DFT results

Fr2HfF6 [P-3m1] was studied in r²SCAN, where its unit-cell parameter a equals 6.509 angstrom, its density equals 6.595 g/cm3 and its average distance from each atom to its closest neighbor equals 2.271 angstrom. SnHfO4 [Cmmm, #65] was studied in r²SCAN, where its unit-cell parameter a equals 6.779 angstrom, its cell parameter along the b axis equals 6.831 angstrom, its lattice constant c equals 3.201 angstrom, its density equals 8.091 g/cm3, its average distance from each atom to its closest neighbor equals 2.070 angstrom and its average distance between Hf and its 6 nearest neighbours equals 2.083 angstrom. Within HSE06, cubic barium disilicide (-1% biaxial strain parallel to (111)) is found to have a unit-cell parameter a of 6.681 angstrom, a density of 4.310 g/cm3, an average distance from each atom to its closest neighbor of 2.732 angstrom, a minimum first-shell coordination distance d_min of Si of 2.424 angstrom, a maximum first-shell bond length around silicon of 2.442 angstrom and a strain perpendicular to the (111) plane of 0.411 %. In experiments on unstrained BaSi2 (P4332), a = 6.715 Å. In experiments on unstrained BaSi2 (orthorhombic BaSi2 type, Pnma), the density is 3.54 g/cm³. Within rVV10, In3Te4 [R-3m] (-1% biaxial strain in the (0001) plane) is found to have a unit-cell parameter a of 4.341 angstrom, a lattice constant c of 41.36 angstrom, a density of 6.308 g/cm3, an average distance from each atom to its closest neighbor of 2.995 angstrom, a minimum first-shell coordination distance d_min of Te of 2.927 angstrom and a maximum first-shell bond length around tellurium of 3.273 angstrom. In the lab, unstrained In3Te4 (hR7, R-3m) shows a = 4.27, c = 40.9 Å. Within r²SCAN, Ga4InCuSe8 [P-42m, #111] is found to have a unit-cell parameter a of 5.490 angstrom, a lattice constant c of 11.46 angstrom, a density of 5.237 g/cm3 and an average distance from each atom to its closest neighbor of 2.437 angstrom. NbTiLa2Ge2 [P-4m2, #115] was studied in r²SCAN, where its unit-cell parameter a equals 4.105 angstrom, its lattice constant c equals 8.452 angstrom, its density equals 6.574 g/cm3, its average distance from each atom to its closest neighbor equals 2.861 angstrom, its minimum first-shell coordination distance d_min of Nb equals 2.747 angstrom and its maximum first-shell bond length around niobium equals 2.903 angstrom. C2HgN2 [I-42d, #122] was studied in r²SCAN+D3(BJ), where its unit-cell parameter a equals 9.588 angstrom, its lattice constant c equals 8.715 angstrom, its density equals 4.189 g/cm3, its average distance from each atom to its closest neighbor equals 1.330 angstrom, its minimum first-shell coordination distance d_min of Hg equals 2.029 angstrom and its maximum first-shell bond length around mercury equals 2.029 angstrom. In experiments on it, a = 9.693, c = 8.896 Å (single crystal) and the density is 4 g/cm³. PbSi3C3Sn [Pm, #6] (+1% biaxial strain parallel to (001)) was studied in r²SCAN, where its unit-cell parameter a equals 6.229 angstrom, its cell parameter along the b axis equals 3.255 angstrom, its lattice constant c equals 6.401 angstrom, its density equals 5.709 g/cm3, its average distance from each atom to its closest neighbor equals 1.995 angstrom and its minimum first-shell coordination distance d_min of Sn equals 2.250 angstrom.